DFT results

Q: What does DFT (r2SCAN) give for LaScNi2Ge2 (P-3m1)?
A: The formation energy is -0.8 eV/atom.

Q: What does DFT (r2SCAN) give for La3Ag4Si4 (Immm)?
A: The formation energy is -0.5 eV/atom.

Q: What does DFT (r2SCAN) give for ordered InGa0.5Al0.5S3 (C2/c)?
A: The formation energy is -0.9 eV/atom.

Task: estimate the r2SCAN+rVV10 result for KTeI3 (P1).
Answer: formation energy -0.7 eV/atom

Task: estimate the DFT (r2SCAN) result for Sr6PtAg2 (P21/c).
Answer: formation energy -0.4 eV/atom

Q: What does DFT (r2SCAN) give for CaRh3GaGe (P-6m2)?
A: The formation energy is -0.7 eV/atom.

Q: What does r2SCAN+U+rVV10 give for Rb2MnInI6 (P-1)?
A: The formation energy is -1.1 eV/atom.

Q: What does DFT (r2SCAN) give for CaEuRh2In4 (Amm2)?
A: The formation energy is -0.6 eV/atom.

Q: What does r2SCAN+rVV10 give for CsRb2Ge2Br7 (C2/m)?
A: The formation energy is -1.3 eV/atom.

Q: What does DFT (r2SCAN) give for Pd17In4Se4 (I4/m)?
A: The formation energy is -0.4 eV/atom.

Q: What does DFT (r2SCAN) give for Li5SiP3 (Cc)?
A: The formation energy is -0.7 eV/atom.

Task: estimate the DFT (r2SCAN) result for Ni2FeS4 (Fd-3m).
Answer: formation energy -0.5 eV/atom

Q: What does r2SCAN+rVV10 give for In2TaCl6 (I4/mmm)?
A: The formation energy is -1.3 eV/atom.

Q: What does DFT (r2SCAN) give for Ag2CuRhO4 (P2/m)?
A: The formation energy is -0.6 eV/atom.

Q: What does DFT (r2SCAN) give for Ca4SiBi (C2/c)?
A: The formation energy is -0.6 eV/atom.

Q: What does r2SCAN+U give for RbPuSn2Br8 (P-1)?
A: The formation energy is -1.4 eV/atom.

Task: estimate the DFT (r2SCAN) result for NiCu6Au12 (R-3).
Answer: formation energy 0.0 eV/atom

Q: What does r2SCAN+rVV10 give for K2CrS4 (Pnma)?
A: The formation energy is -1.0 eV/atom.

Task: estimate the DFT (r2SCAN) result for Mn2Pd6Cu (P42/mnm).
Answer: formation energy -0.3 eV/atom

Task: estimate the DFT (r2SCAN) result for ordered Mg0.5Zn0.5Au (P63/mmc).
Answer: formation energy -0.4 eV/atom

Q: What does DFT (r2SCAN) give for Sc2InSn (P4/mmm)?
A: The formation energy is -0.6 eV/atom.

Task: estimate the DFT (r2SCAN) result for Cr3Ga (Pm-3n).
Answer: formation energy 0.0 eV/atom
In the lab, it shows a formation enthalpy of -47.2 kJ/mol, or -0.1223 eV/atom (powder, 298 K, direct synthesis calorimetry).

Q: What does DFT (r2SCAN) give for Pd5InAs (P4/mmm)?
A: The formation energy is -0.5 eV/atom.

Task: estimate the DFT (r2SCAN) result for LiYbSb (Pnma).
Answer: formation energy -1.1 eV/atom

Task: estimate the DFT (r2SCAN) result for Sc2Pd2Ge3 (Cmcm).
Answer: formation energy -0.8 eV/atom

Q: What does DFT (r2SCAN) give for Ta5Co8 (R-3m)?
A: The formation energy is -0.1 eV/atom.

Task: estimate the DFT (r2SCAN) result for CoNi (C2).
Answer: formation energy 0.0 eV/atom

Q: What does DFT (r2SCAN) give for Ba2Pd3CuGe4 (P-4m2)?
A: The formation energy is -0.6 eV/atom.

Task: estimate the DFT (r2SCAN) result for stishovite (silica) (P42/mnm).
Answer: formation energy -2.9 eV/atom
When it is measured, the formation enthalpy is -874.4 kJ/mol (stishovite, 298 K).

Q: What does DFT (r2SCAN) give for Ti3Se5 (P-1)?
A: The formation energy is -1.3 eV/atom.

Q: What does DFT (r2SCAN) give for Y2Cu2Sb (P4/mbm)?
A: The formation energy is -0.6 eV/atom.

Task: estimate the DFT (r2SCAN) result for Ti2FeCo2IrAl2 (P-4m2).
Answer: formation energy -0.7 eV/atom